Computed values

- Ti2Sn3O10 [#35], rhodium substituting for titanium: the study of a defect (r²SCAN, against HSE06's band edges) defect's formation energy in mid-gap, under the growth that favours it 0.31 eV
- GdCd2Sn [#123]: r2SCAN shear modulus 38 GPa, Young's modulus 95 GPa
- Fe5Sn [P-3m1]: r2SCAN shear modulus 56 GPa, Young's modulus 149 GPa
- Hf2CuAl3 [#166]: r2SCAN root-mean-square Fermi velocity 4.01 10⁵ m/s, plasma frequency along a 3.70 eV, plasma frequency along b 3.70 eV, plasma frequency along c 3.85 eV
- HgGe2O5 [#2]: r2SCAN bulk modulus 132 GPa
- LaSc3Se6 [#11]: HSE06 formation energy -2.00 eV per atom
- BaPbSi2O6 [#4]: r²SCAN+rVV10 net magnetic moment 0.00 μB per atom
- LaWBO6 [P21]: r2SCAN bulk modulus 113 GPa
- SrAu2In2 [Pnma]: r2SCAN formation energy -0.64 eV per atom
- antimony(III) telluride [#62]: HSE06+D3 volume 30.5 Å³ per atom [measured: Sb2Te3 (R-3m): volume = 31.97 Å³/atom (302 K, diffraction)]
- Pt11HfS24 [#148]: rev-vdW-DF2 density 7.50 g/cm³, energy above competing phases 24 meV/atom
- HgBeS2 [#122]: r2SCAN density 5.92 g/cm³, energy above competing phases 45 meV/atom, cohesive energy 3.23 eV/atom
- Sc3VO [#123]: r2SCAN shear modulus 58 GPa, Young's modulus 145 GPa
- antiperovskite manganese copper nitride [#221]: r2SCAN (remark: the magnetic order is undecided) net magnetic moment 2.14 μB per atom
- Mg3ZnTe4 [P-43m], Bi on Te's site: the study of a defect (r²SCAN+rVV10, against HSE06's band edges) defect's formation energy in mid-gap, under the growth that favours it 1.45 eV
- Ti3AsNH [#63]: r2SCAN density 5.68 g/cm³, cohesive energy 5.23 eV/atom, states at Fermi level 0.506 per eV per atom